DFT results

According to DFT (PBEsol), a two-dimensional crystal of PbTe has a mean 2D Young's modulus of 47.83 N/m.
According to MACE-MPA-0 (machine-learned potential), NiSb (space group Fm-3m, no. 225) has an E_form of 0.01 eV atom⁻¹. Experiment gives NiSb (NiAs type, P63/mmc) a formation enthalpy of -66.2 kJ/mol (298 K).
According to DFT (PBE), Sr2HfZrO6 (space group P4/mmm, no. 123) (P = 10 GPa) has a computed minimum direct energy gap of 3.772 eV.
According to r2SCAN meta-GGA, SrGe2O5 (space group P-1) has a D_calc of 5.402 g/cc, an avg. NN distance rNN of 1.867 Å, a cell parameter a of 5.569 Å, a b-axis lattice constant of 5.645 Å, a lattice parameter c of 6.950 Å and a mean Sr-site bond distance (CN = 6) of 2.527 Å.
At the r2SCAN meta-GGA level, InGaAl3N5 (space group R3m) (+2% biaxial strain in the (0001) plane, other dimensions held) shows an average electron effective mass of 0.22 mₑ.
At the DFT (PBE) level, perovskite SrVO3 (ferromagnetic (001) sheets with alternating magnetization) shows a computed band-gap energy of 0.00 eV.
According to r2SCAN meta-GGA, LuNbO4 (space group P-4m2, no. 115) (P = 10 GPa) has a change in cell volume of -4.648 %.
According to optB88-vdW, a two-dimensional crystal of HfSiTe (+0.5% equibiaxial in-plane strain) has a strain energy per atom of 0.637 meV atom⁻¹ and an average in-plane stress σ2D (+ tensile, − compressive) of 0.974 N/m.
According to revPBE, WMoSe2Te2 (space group P-6m2) has an average electron effective mass of 0.47 mₑ.
According to RPBE, Mg7Ta (space group Fm-3m, no. 225) (remark: doubtful) has a density of electronic states g(E) within roughly 0.2 eV on either side of the Fermi level of 0.381 states/eV per atom.
At the PET-MAD-S 1.6+D3(BJ) (machine-learned potential) level, alpha-Si3N4 ((11-20) plane strained biaxially by +0.8%) shows a strain energy per atom of 1.924 meV atom⁻¹ and an average in-plane normal stress (+ tensile, − compressive) of 3.692 GPa.
According to r2SCAN meta-GGA, YbMg2 (space group P63/mmc, no. 194) has an E_form of -0.12 eV atom⁻¹. Measurements on it find a formation enthalpy of -41 kJ/mol (by high-temperature drop calorimetry).
According to DFT (PBEsol), Bi2ScAlO6 (space group P4/mmm) (at 1.5 GPa) (remark: doubtful) has a directionally averaged hole effective mass (harmonic mean) of 1.488 mₑ.
According to MACE-MPA-0 (machine-learned potential), Pd5CaSe (space group P4/mmm, no. 123) has a volume per atom of 17.7 Å³ per atom.
At the DFT (PBEsol) level, a two-dimensional crystal of HfPtS2Te2 (+3% in-plane uniaxial strain perpendicular to the shortest lattice vector) shows a strain energy per atom of 3.524 meV atom⁻¹ and a uniaxial membrane stress (negative in compression) of 1.087 N/m.
At the DFT (PBE) level, K4ZnP2 (space group R-3m, no. 166) ([0001]–[1-100] shear strain: +3%) shows an average electron effective mass of 0.27 mₑ.
According to DFT (PBE), Li5HfP3 (space group C2/c, no. 15) ((001) plane strained biaxially by -1.6%) has a strain energy per atom of 2.918 meV atom⁻¹ and an average in-plane normal stress (+ tensile, − compressive) of -1.633 GPa.
At the DFT (PBE) level, MgScS2I (space group I-4m2, no. 119) shows a bulk elastic modulus of 49 GPa.
At the DFT (PBE) level, Cd4Se3Te (space group P3m1, no. 156) shows an E_form of -0.57 eV atom⁻¹.
At the r2SCAN meta-GGA level, Mg3Cu2O4Cl2 (space group I4/mmm) shows a density of electronic states g(E) within roughly 0.4 eV on either side of the Fermi level of 0.137 states/eV per atom.
At the DFT (PBEsol) level, Sr2RuSnO6 (space group P4/mmm, no. 123) (P = 5 GPa) shows a density of electronic states g(E) within roughly 0.2 eV on either side of the Fermi level of 0.397 states/eV per atom and a largest local magnetic moment (spin contribution) of 0.001 μB.
At the DFT-LDA level, MnPd2 (space group Pnma, no. 62) (ε_[001] = +1.5%, uniaxial) shows a magnetic moment per atom of 0.00 μ_B/atom.
According to SevenNet-0 (machine-learned potential), Hg2SSe (space group P-4m2) has a volume per atom of 28.9 Å³ per atom.
At the AM05+U level, PbCaFeBiO6 (space group F-43m, no. 216) (keeping the PbCaFeNbO6 lattice) shows a magnetic moment per atom of 0.43 μ_B/atom.
At the DFT (PBE) level, NbWO4 (space group Pmn21, no. 31) ([100]–[001] shear strain: +4.5%) shows a computed band-gap energy of 0.00 eV.
According to DFT (PBEsol), In5Sb4Bi (space group Cm) has a volume per atom of 35.3 Å³ per atom.
According to DFT (PBE), TiMoN2 (space group P63/mmc) (-3% biaxial strain in the (0001) plane, other dimensions held) (remark: without LO-TO splitting) has a maximum zone-center phonon frequency (no LO-TO splitting) of 646 cm-1.
According to GFN1-xTB (tight binding), Nb2Mo2S7Se (space group P3m1, no. 156) has a density of electronic states g(E) within roughly 0.4 eV on either side of the Fermi level of 0.509 states/eV per atom.
At the DFT (PBEsol) level, SnC2O6 (space group C2, no. 5) ([001]–[010] shear strain: +2.25%) shows a directionally averaged hole effective mass (harmonic mean) of 2.048 mₑ, a strain energy per atom of 0.227 meV atom⁻¹ and a shear stress of 0.332 GPa.
According to DFT (PBE), MgZn3Te4 (space group Cm, no. 8) has a directionally averaged hole effective mass (harmonic mean) of 0.258 mₑ.
At the DFT (PBEsol) level, Pb2SnTiO6 (space group Amm2, no. 38) shows a computed minimum direct energy gap of 2.199 eV.
At the DFT (PBE) level, NiFe (space group P-6m2) (+4.5% shear strain between [1-100] and [0001]) shows a magnetic moment per atom of 1.55 μ_B/atom. In experiments on unstrained Fe0.5Ni0.5 (alloy, Fm-3m), the saturation moment per atom is 1.56 μB (single crystal, 300 K, disordered, volume magnetization).